Computed values

crystal	symmetry	case	method	remark	result	measured
InAlS<sub>3</sub> (indium aluminum sulfide)	R3c, No. 161	+2% (0001) biaxial strain	SevenNet-0 (machine-learned potential)	-	strain energy 7.539 meV atom⁻¹; half-trace of the in-plane stress tensor (compression negative) 2.999 GPa	-
chromium(III) chloride	-	isolated sheet, ε<sub>biax</sub> = +1.5% in plane	DFT-LDA	-	net magnetization 0.75 Bohr magnetons per atom	-
SSe<sub>3</sub>SiSn	-	isolated sheet, fixed SnGeSSe<sub>3</sub> cell	PET-OMat-S+D3(BJ) (machine-learned potential)	without LO-TO splitting	ω<sub>max</sub>(Γ) 409 cm⁻¹	-
Ni4N	P-43m	+2% biaxial strain in the (001) plane, other dimensions held	PET-MAD-S 1.6 (machine-learned potential)	-	strain energy 9.541 meV atom⁻¹; half-trace of the in-plane stress tensor (compression negative) 6.954 GPa	-
ScInN2	P3m1	-	PET-OMat-S (machine-learned potential)	-	C44 49.34 GPa; VRH Poisson's ratio 0.326; longitudinal acoustic velocity (polycrystalline average) 6.191 km/s; polycrystalline shear wave velocity 3.148 km/s; Debye temperature derived from elastic moduli 423.2 K	-
Ga5ScN6	P3m1	-	DFT (PBE)	-	static ε<sub>r</sub> 11.6	-
HfO<sub>6</sub>SiZn<sub>2</sub>	R3, No. 146	-	MACE-MPA-0 (machine-learned potential)	-	enthalpy of formation -2.49 eV atom⁻¹	-
Ba<sub>2</sub>VCrO<sub>6</sub> (barium vanadium chromium oxide)	P4/mmm, No. 123	-	CHGNet 0.3.0 (machine-learned potential)	-	atomic volume 12.9 A^3/atom	-
CaSnCuO3	P4mm	-	rev-vdW-DF2	-	enthalpy of formation -1.64 eV atom⁻¹	-
Mg2HfSiO6	R3	-	DFT (PBE)	without LO-TO splitting	ω<sub>max</sub>(Γ) 689 cm⁻¹	-
MnFeCo2Ni4	Pmm2	+0.5% biaxial strain in the (010) plane	DFT (PBE)	-	lattice parameter along the a axis 3.570 Å; b-axis length 3.543 Å; lattice constant c 7.138 Å; ρ 8.522 g cm⁻³; nearest-neighbor distance averaged over all atoms 2.493 Å; shortest Fe–neighbor distance in the first coordination shell 2.466 Å	-
TiNbO<sub>4</sub> (titanium niobium oxide)	Pca2<sub>1</sub>, No. 29	-	DFT (PBE)	-	enthalpy of formation -2.80 eV atom⁻¹	-
VSnS4	P3m1	-0.5% biaxial strain in the (0001) plane	PET-OMat-S+D3(BJ) (machine-learned potential)	-	atomic volume 19.8 A^3/atom	-
Al<sub>4</sub>As<sub>2</sub>PSb	Pmm2, No. 25	-	DFT (PBEsol)	-	shear modulus (VRH average) 37.21 GPa; Young's modulus (Voigt–Reuss–Hill average) 94.81 GPa	-
K2LiFeO3	Cmme	-	r2SCAN meta-GGA	-	net magnetization 0.00 Bohr magnetons per atom	-
intermetallic Ru<sub>2</sub>CoNiPt<sub>4</sub>	R-3m, No. 166	-	WC	-	density of states N(E) averaged over approximately E<sub>F</sub> ± 0.2 eV 1.517 states/eV per atom; spin polarization near the Fermi level -14.40 %; maximum atom-resolved spin moment 1.651 μ_B	-
FeCu3	P4/mmm	+1.2% biaxial strain in the (001) plane	PET-OMat-S (machine-learned potential)	doubtful	strain energy 0.838 meV atom⁻¹; half-trace of the in-plane stress tensor (compression negative) 0.863 GPa	-
AlIn<sub>3</sub>N<sub>2</sub>Sb<sub>2</sub>	Cmm2, No. 35	P = 3 GPa	DFT (PBEsol)	-	lattice parameter along the a axis 6.608 Å; b-axis length 8.465 Å; lattice constant c 5.985 Å; ρ 6.379 g cm⁻³; nearest-neighbor distance averaged over all atoms 2.199 Å; average N-site bond length (4 nearest neighbors) 2.129 Å	-
ordered ZnS<sub>0.5</sub>Te<sub>0.5</sub>	R3m, No. 160	uniaxially strained by +2.25% along [0001]	DFT (PBE)	-	avg. transverse strain ε<sub>T</sub> -0.514 %	-
Hf2S2SeTe	Pm	-0.5% uniaxial strain along [010]	DFT (PBEsol)	doubtful: the average over energy may be far from the value at the Fermi level itself, and can even change the other way	density of states N(E) averaged over approximately E<sub>F</sub> ± 0.4 eV 0.338 states/eV per atom	-
Ni3CoAl6	P3m1	on the lattice of Ru3CoAl6	DFT (PBEsol)	-	density of states N(E) averaged over approximately E<sub>F</sub> ± 0.2 eV 0.422 states/eV per atom	-
InAlPSb	R3m	+2% biaxial strain in the (0001) plane	SevenNet-l3i5 (machine-learned potential)	without LO-TO splitting	ω<sub>max</sub>(Γ) 410 cm⁻¹	-
ZrOs	Pm-3m	-	MACE-MPA-0 (machine-learned potential)	-	atomic volume 17.8 A^3/atom	volume = 17.37 Å³/atom (diffraction)
NdIr<sub>3</sub>B<sub>2</sub> (neodymium iridium boride)	P6/mmm, No. 191	uniaxially strained by +1.2% along [11-20]	MACE-MPA-0 (machine-learned potential)	-	strain energy 1.923 meV atom⁻¹; applied uniaxial stress (σ > 0 for tension) 3.669 GPa	-